First-principles data

crystal	symmetry	theory	remark	mean atomic volume [Å^3/atom]	experiment
monoclinic ZrHf2S4Se2	Cm	PET-OMat-S+D3(BJ) (machine-learned potential)	-	22.6	-
orthorhombic AlIn6Mg5	Immm	r²SCAN+rVV10	-	22.2	-
monoclinic MoV6	C2/m	r²SCAN+SOC	-	13.6	-
trigonal CuNiCo4	P3m1	MACE-MPA-0 (machine-learned potential)	-	11.1	-
monoclinic Ag2Pt3Ti	P2/m	r²SCAN+SOC	-	15.7	-
Zr3Fe2Cu	P4/mmm	N12	-	16.0	-
rhombohedral Ag6TeO6 (silver orthotellurate)	R-3	DFT (PBEsol)	-	14.1	-
monoclinic Rb2AsSnH	P2_1/m	DFT (PBEsol)	-	30.8	-
orthorhombic CoZr2Ge	Pmc2_1	PET-OMat-S (machine-learned potential)	-	17.8	-
tetragonal PtCs2F4Cl2	I4/mmm	hybrid DFT (HSE06)	-	24.4	-
monoclinic Nb2LiNaTe4	C2/m	PET-MAD-S 1.6 (machine-learned potential)	-	24.2	-
trigonal PtKO6I	P312	DFT (PBEsol)	-	15.6	-
rhombohedral SnPbPo2	R-3m	PET-MAD-S 1.6 (machine-learned potential)	-	35.8	-
orthorhombic Bi2GaZr2Hf4	Amm2	MS1	doubtful: the cell isn't fully relaxed	21.9	-
monoclinic In2Zr8TiHf	C2/m	hybrid DFT (HSE06)	-	22.2	-
hexagonal NiCoAs	P-62m	DFT (r2SCAN)	-	11.9	-
orthorhombic Au4NbTa	Cmmm	DFT (r2SCAN)	-	17.2	-
Hf6Co4Si3Ge3	Amm2	SOGGA	-	15.0	-
monoclinic SrAl2O4 (strontium aluminate)	C2	DFT (PBEsol)	-	13.8	SrAl2O4 (P21): volume = 13.71 Å³/atom (diffraction)
orthorhombic SrLi2PH	Cmcm	PET-OMAD-S (machine-learned potential)	-	15.9	-
orthorhombic Pd4PtCu3Fe	Fmm2	EAM (force field)	-	13.4	-
cubic IrRhMnSi	F-43m	DFT (r2SCAN)	-	13.3	-
Al3InO4	Amm2	DFT (PBEsol)	-	14.0	-
monoclinic Al4InBP6	Cm	hybrid DFT (HSE06)	-	19.7	-
tetragonal Al2Ni4Hf4SbAs	I-4	DFT (PBEsol)	-	17.0	-
MgZnTe2	Pmn21	DFT (PBEsol)	-	30.6	-
ThPt2	I4/mmm	DFT (PBEsol)	-	20.5	-
tetragonal Pd3Mo2	I4/mmm	MEAM (force field)	doubtful: it relaxed to a cell whose proportions differ from the given one's by over 8%	15.0	-
tetragonal Au2NiMg3	P4/mmm	DFT (PBEsol)	-	16.1	-
Sn3GeS4Se4	P222	DFT (LDA)	-	26.9	-
orthorhombic AgCuPd2Ca4P4	Imm2	DFT (r2SCAN)	-	19.8	-
orthorhombic NaKO	Cmmm	DFT (PBEsol)	-	20.7	-